DFT results

[PBEsol] CaWO4 in I41/a: maximum zone-centre phonon frequency ω_max of the modelled cell = 906.0 cm⁻¹
[LDA] hexagonal TlYSSe in P-6m2: mean atomic volume = 25.5 Å^3/atom
[HSE06] hexagonal Al3CuLa3Si2 in P-62m (remark: without LO-TO splitting): top zone-centre optical mode = 291 cm⁻¹
[r2SCAN+D3(BJ)] orthorhombic RbCsS2 in Imm2: calculated band-gap energy = 2.08 eV
[r2SCAN] monoclinic Rb2Cs2IBr3 in Cm: E_form = -2.01 eV/atom
[LDA] trigonal AlGaNAs in P3m1, at a pressure of 9 GPa: mean atomic volume = 14.9 Å^3/atom
[PET-OMAD-S+D3(BJ) (machine-learned potential)] orthorhombic carbon subsulfide in Cmce, at a pressure of 2 GPa (remark: doubtful: it relaxed to a cell whose proportions differ from the given one's by over 8%): softest optical mode frequency at q = 0 (negative if unstable) = 49.53 cm⁻¹
[HSEsol] InBNP in R3m: calculated minimum vertical band gap = 0.897 eV
[LDA] rhombohedral Sn2AsS in R-3m: mean atomic volume = 22.8 Å^3/atom
[HSE06] GaSbO4 in F-43m: calculated band-gap energy = 3.94 eV
[PET-OMat-S (machine-learned potential)] tetragonal PdLaSi in I41md (remark: without LO-TO splitting): top zone-centre optical mode = 294 cm⁻¹
[PBEsol] tetragonal TiMo2C3 in I4/mmm: mean atomic volume = 10.0 Å^3/atom
[LDA] VW2CN2 in C2, at 5 GPa: electronic density of states near the Fermi level (within about 0.2 eV) = 0.346 states/eV per atom
[SevenNet-l3i5 (machine-learned potential)] monoclinic Ga2CuAgSe2Te2 in C2: mean atomic volume = 27.0 Å^3/atom
[LDA] tetragonal GaIn5S8 in I-4: mean atomic volume = 22.1 Å^3/atom
[r2SCAN] brookite (titania), +1.6% [001] uniaxial strain: softest optical mode frequency at q = 0 (negative if unstable) = 118.1 cm⁻¹, average ε∞ = 6.331, zero-frequency electronic refractive index (directional average) = 2.516; vs lab value: unstrained TiO2 (P42/mnm): electronic permittivity 6.34 (average over crystal directions); unstrained TiO2 (brookite, Pbca): refractive index 2.58 (single crystal, at 589 nm, natural mineral)
[HSE06] rhombohedral AlIn3Se6 in R3: calculated minimum vertical band gap = 0.691 eV
[GFN1-xTB (tight binding)] rocksalt indium(III) nitride, shear strain of +2.25% between the [110] and [001] directions (remark: without LO-TO splitting): top zone-centre optical mode = 257 cm⁻¹; vs lab value: InN (F-43m): highest zone-centre phonon 457 cm⁻¹ (film, Raman scattering)
[mBEEF] CsRbS in R-3m: E_form = -1.20 eV/atom
[r2SCAN] orthorhombic lithium metatitanate in Cmmm: mean atomic volume = 9.2 Å^3/atom; vs lab value: Li2TiO3 (C2/c): volume 8.86 Å³/atom (diffraction)
[HSE06] Nb2Ta2CN2 in Imm2: mean atomic volume = 11.9 Å^3/atom
[MACE-MPA-0 (machine-learned potential)] tetragonal BeMgGe2P4 in I-4: mean atomic volume = 20.0 Å^3/atom
[PBEsol] tetragonal MnMgGe in P4/nmm: net spin moment = 0.65 Bohr magnetons per atom
[r2SCAN+D4] monoclinic AuAgSr2O4 in C2/m (remark: doubtful): hole conductivity effective mass (directional harmonic mean) = 1.636 m_e
[HSE06+D3] tetragonal Bi2OS2 in P4/nmm: cell parameter a = 3.927 Å, unit-cell parameter c = 13.97 Å, ρ = 7.677 g/cm^3, mean nearest-neighbour distance = 2.488 Å, shortest O–neighbor distance in the first coordination shell = 2.327 Å, largest O–ligand distance in the first coordination shell = 2.327 Å; vs lab value: a = 3.961, c = 13.802 Å (tetragonal layered, CeOBiS2 type, 300 K, synchrotron powder XRD)
[rVV10] monoclinic HSbS2 in C2/m, biaxial ε∥ = +2.4%, (010) plane (remark: without LO-TO splitting): top zone-centre optical mode = 2498 cm⁻¹
[r2SCAN] KBaSrLa3Ca6 in I4mm: electronic density of states near the Fermi level (within about 0.4 eV) = 1.351 states/eV per atom, maximum zone-centre phonon frequency ω_max of the modelled cell = 155.3 cm⁻¹, mixing energy relative to Ba2SrLa3Ca6 and K2SrLa3Ca6 in the I4mm structure = 13.00 meV atom⁻¹
[SevenNet-l3i5 (machine-learned potential)] monoclinic AlGaN2 in Cm, +0.75% [100] uniaxial strain: mean atomic volume = 11.2 Å^3/atom
[HSEsol] orthorhombic BeBa2As2 in Cmc21: calculated band-gap energy = 0.00 eV
[LAK] tetragonal SnAu2Sc2Ge in P-4m2: calculated band-gap energy = 0.44 eV
[MS0] hexagonal InCuZr in P63/mmc: electronic density of states near the Fermi level (within about 0.2 eV) = 0.280 states/eV per atom
[SOGGA] CuAl2-type diiron boride: mean atomic volume = 8.6 Å^3/atom; vs lab value: volume 9.24 Å³/atom (diffraction)